[r2SCAN meta-GGA] HfZr2Rh (space group P4/mmm): plasma frequency = 4.07 eV, rms Fermi velocity = 3.49 ×10⁵ m/s, resistivity times mean free path = 11.1 ×10⁻¹⁶ Ω m², lowest plasma frequency = 3.80 eV, highest plasma frequency = 4.20 eV, resistivity times mean free path along best axis = 10.6 ×10⁻¹⁶ Ω m²
[r2SCAN meta-GGA] γ-AlH3: volume = 9.5 Å³ per atom; vs experimental value: volume 9.52 Å³/atom (293 K, diffraction)
[r2SCAN meta-GGA] c-Zr3N4: bulk modulus = 194 GPa; vs experimental value: bulk modulus 217 GPa (give or take 20, corrected for porosity, by picosecond laser ultrasonics, on a porous, oxygen-bearing polycrystal)
[r2SCAN meta-GGA] La3NiGa3 (space group C2/m): mean Bader basin volume (La) = 25.5 Å³, mean Bader basin volume (Ni) = 19.3 Å³, mean Bader basin volume (Ga) = 25.6 Å³
[r2SCAN meta-GGA] orthorhombic SrYGa (space group Cmcm, no. 63) (remark: metallic, and in good metals electrons carry most of the heat): bulk over shear modulus = 1.30, longitudinal sound speed = 3.81 km/s, transverse sound speed = 2.35 km/s, mean sound speed = 2.59 km/s, Debye temperature = 238 K, minimum lattice thermal conductivity = 0.45 W/(m K)
[HSE06 hybrid DFT] monoclinic VAsO2Cl (space group P21/m, no. 11): sizes of the largest moments within atomic spheres (V) = 2.29 μB
[r2SCAN meta-GGA] hexagonal BaCo2Ga9 (space group P6/mmm, no. 191): interband ε2 (3 eV) = 21, interband ε2 (5 eV) = 9.4
[r2SCAN+U] orthorhombic SrCaCrF7 (space group Pnma, no. 62): quadrupole coupling size (Ca) = 2.10 MHz, highest NQR line (Ca) = 0.444 MHz, field gradient Vzz (Cr) = -1.57 ×10²¹ V/m², field gradient's asymmetry (Cr) = 0.49, quadrupole coupling size (Cr) = 5.71 MHz, highest NQR line (Cr) = 2.96 MHz